crystal, symmetry, lab value, theory, result
C₁₃H₁₉ClO₃, P1̄, -, r2SCAN+rVV10, computed direct band gap 3.99 eV
(NH₄)₃Zr₂(SO₄)F₉·2H₂O, C2/m, -, HSE06, computed direct band gap 6.35 eV; computed Eg (with SOC) 6.33 eV
gamma-Ti3O5, C2/c, "Ti3O5 (C2/m): band gap = 0.14 eV, band gap = 0.3 eV (single crystal, 295 K, onset of optical conductivity from polarized reflectivity)", GW (G₀W₀@HSE06), computed direct band gap 0.77 eV; computed Eg (with SOC) 0.76 eV; absolute energy difference between the majority- and minority-spin VBMs 4.17 eV; abs(E_CBM↑ − E_CBM↓) 0.07 eV; VBM quasiparticle weight Z 0.69; Z_CBM 0.71
Fr₂CdSe₂, Ibam, -, r2SCAN+rVV10, computed direct band gap 2.17 eV; computed Eg (with SOC) 1.99 eV; computed lowest direct energy gap with spin–orbit effects 2.03 eV
SrFeSi4O10, P4/ncc, -, HSE06, computed direct band gap 4.47 eV
C₁₉H₁₆ClNO, P1̄, -, r2SCAN+rVV10, computed direct band gap 2.19 eV
SrCaS₂, P4/nmm, -, HSE06, computed direct band gap 3.39 eV; computed Eg (with SOC) 3.36 eV
TlUWO6, Imma, -, HSE06, computed direct band gap 2.58 eV
CsRbEu₂Sb₂, P4mm, -, HSE06, computed direct band gap 1.48 eV
Sn₅TeSe₄, I4, "SnSe0.8Te0.2 (alloy, Pnma): optical gap = 0.6 eV (298 K, Te content approximately 20%, near solubility limit)", HSE06, computed direct band gap 0.57 eV; computed Eg (with SOC) 0.36 eV; computed lowest direct energy gap with spin–orbit effects 0.38 eV
LaAcH₆, R3̄m, -, HSE06, computed direct band gap 0.68 eV; computed Eg (with SOC) 0.63 eV; computed lowest direct energy gap with spin–orbit effects 0.63 eV
RbYVCl₆, P3̄1c, -, HSE06, computed direct band gap 4.32 eV
BiInSe₃, R3m, "BiInSe3 (alloy, R-3m): band gap = 0.85 eV (film, optical)", HSE06, computed direct band gap 1.27 eV; computed Eg (with SOC) 0.65 eV; computed lowest direct energy gap with spin–orbit effects 0.70 eV
NaBa₂AmO₆, Fm3̄m, -, HSE06, computed direct band gap 3.78 eV; computed Eg (with SOC) 3.40 eV; computed lowest direct energy gap with spin–orbit effects 3.40 eV
C10H12O4S, P21, -, HSE06, computed direct band gap 5.27 eV; computed Eg (with SOC) 5.24 eV
RbH₃As₄O₁₂, P1, -, HSE06, computed direct band gap 5.19 eV; computed Eg (with SOC) 5.16 eV
RbNaTcO4, I-4, -, HSE06, computed direct band gap 1.83 eV
Tl₂NbI₄Br₂, C2/m, -, HSE06, computed direct band gap 1.51 eV
ThHfN₂Se, P2₁/m, -, HSE06, computed direct band gap 3.50 eV; computed Eg (with SOC) 3.11 eV; computed lowest direct energy gap with spin–orbit effects 3.45 eV
KYMgS₃, P2₁/m, -, HSE06, computed direct band gap 3.75 eV; computed Eg (with SOC) 3.75 eV
Rb₃MgNp₃S₈, C2/m, -, HSE06, computed direct band gap 0.96 eV
Li₂MnP₄O₁₂, Pnma, -, r2SCAN+U, computed direct band gap 4.65 eV
C₁₅H₁₁FN₂O₃S, P1̄, -, HSE06, computed direct band gap 3.45 eV; computed Eg (with SOC) 3.42 eV
C₄H₆FN₃Zn, I4̄2d, -, HSE06, computed direct band gap 6.30 eV; computed Eg (with SOC) 6.30 eV